{"formula": "double perovskite Ba₂CoReO₆", "lab value": "a = 8.078 Å", "xc": "DFT (r2SCAN)", "remark": "not the ground state", "unit cell dimension a [Å]": 8.072}
{"formula": "Ta2W2Se5Te3", "sg": "P1", "xc": "r²SCAN+rVV10", "unit cell dimension a [Å]": 3.474, "lattice parameter b [Å]": 6.015, "lattice parameter c [Å]": 13.90}
{"formula": "W₅Mo₇", "sg": "P2/m", "case": "lead substitutional on molybdenum (site 4 of 4), site fraction 1/14", "xc": "DFT (r2SCAN)", "unit cell dimension a [Å]": 5.510, "lattice parameter b [Å]": 4.485, "lattice parameter c [Å]": 7.781, "average nearest-neighbor distance at the 8-coordinate dopant site [Å]": 2.833, "change in cell volume per atom [%]": 1.706}
{"formula": "Ti₆GaSi", "sg": "P6̄m2", "case": "arsenic substitutional on silicon, site fraction 1/6", "xc": "DFT (r2SCAN)", "unit cell dimension a [Å]": 5.657, "lattice parameter c [Å]": 4.567, "average nearest-neighbor distance at the 12-coordinate dopant site [Å]": 2.825, "change in cell volume per atom [%]": 0.156}
{"formula": "MgLaNi₂As₂", "sg": "P3̄m1", "xc": "DFT (r2SCAN)", "unit cell dimension a [Å]": 4.124, "lattice parameter c [Å]": 7.056, "mass density [g/cc]": 6.876, "mean NN distance [Å]": 2.566, "shortest interatomic distance [Å]": 2.408}
{"formula": "Cs₃GeF₇", "sg": "P4/mbm", "lab value": "a = 8.402, c = 6.253 Å (diffraction)", "xc": "hybrid DFT (HSE06)", "unit cell dimension a [Å]": 8.517, "lattice parameter c [Å]": 6.276}
{"formula": "ZnTe", "sg": "P6₄22", "case": "gold substitutional on zinc, site fraction 1/12", "xc": "DFT (r2SCAN)", "unit cell dimension a [Å]": 4.310, "lattice parameter c [Å]": 9.665, "average nearest-neighbor distance at the 4-coordinate dopant site [Å]": 2.751, "change in cell volume per atom [%]": 0.298}
{"formula": "CdHgZnSe₃", "sg": "P3m1", "case": "gallium substitutional on zinc (site 1 of 2), site fraction 1/6", "xc": "DFT (r2SCAN)", "unit cell dimension a [Å]": 4.261, "lattice parameter c [Å]": 20.88, "average nearest-neighbor distance at the 4-coordinate dopant site [Å]": 2.588, "change in cell volume per atom [%]": 1.121}